DFT results

crystal	space group	case	theory	result	measured
MoZrO4	I4_1/amd, tetragonal	-	r2SCAN	volume per atom 10.5 Å^3/atom	-
GaBaN	C2/m, monoclinic	point defect v_N⁰	r2SCAN	change in net spin moment caused by a single vacancy 1.48 μ_B	-
NaYbSe2	R-3m	-	r²SCAN+rVV10	max. atomic moment 0.67 μ_B; saturation magnetisation μ_0M_s 0.00 T; absolute value of the spin polarization at EF 0.00 %; energy by which FM order is favored over the best competing order -10 meV per magnetic atom	saturation moment per atom = 0.1225 μB (single crystal, in a saturating field, along c, 0.47 K, pulsed-field magnetization)
CsGaS2-mC16	C2/c	-	r²SCAN+rVV10	volume per atom 30.2 Å^3/atom	volume = 30.83 Å³/atom (diffraction)
ScAgTe2	P-42_1m, tetragonal	-	r²SCAN+rVV10	magnetic moment per atom 0.00 μB/atom	-
AcSi2	I4_1/amd, tetragonal	-	r2SCAN	minimum swap energy ΔE_swap over pairs of unlike atoms 6.19 eV	-
Sc3GaC	Pm-3m	(110) surface	r2SCAN	work function Φ 2.40 eV	-
Ag3SbS4	Pmn2_1, orthorhombic	point defect v_Ag	the study of a defect (r²SCAN, against HSE06's band edges)	defect formation energy E_f (EF at midgap, most favorable chemical potentials) 0.66 eV	-
FeAl6	Cmcm	(100) surface, no spin	r2SCAN	work function Φ 3.97 eV	-
Bi2NiHf4	I4/mcm, tetragonal	-	r2SCAN	minimum swap energy ΔE_swap over pairs of unlike atoms 1.89 eV	-
Fe6CoAl	R-3m	-	r2SCAN	crystal density 7.42 g cm⁻³; decomposition energy ΔEd (compound minus competing phases) 31 meV per atom; cohesive energy per atom 4.67 eV atom⁻¹; DOS(EF) 0.46 per eV per atom	-
Al2Cu4Y	I4/mmm, tetragonal	-	r2SCAN	volume per atom 14.7 Å^3/atom	-
Ni3Si4 (10-14) surface	R-3m, rhombohedral	-	the study of adsorption in BEEF-vdW (on RPBE's structures)	BEEF-vdW error estimate for E_ads(H) 0.07 eV; BEEF-vdW error estimate for E_ads(S) 0.18 eV; BEEF-vdW error estimate for the adsorption energy of hydrogen relative to that of sulfur 0.19 eV	-
SnAg2Se2S	Cmc2_1, orthorhombic	-	r²SCAN+rVV10	volume per atom 26.0 Å^3/atom	-
Ru2Y5	C2/c, monoclinic	-	r2SCAN	K0 62 GPa	-
Al7Au4Y3 (100) surface	Immm, orthorhombic	-	r2SCAN	surface energy 1.36 J m-2	-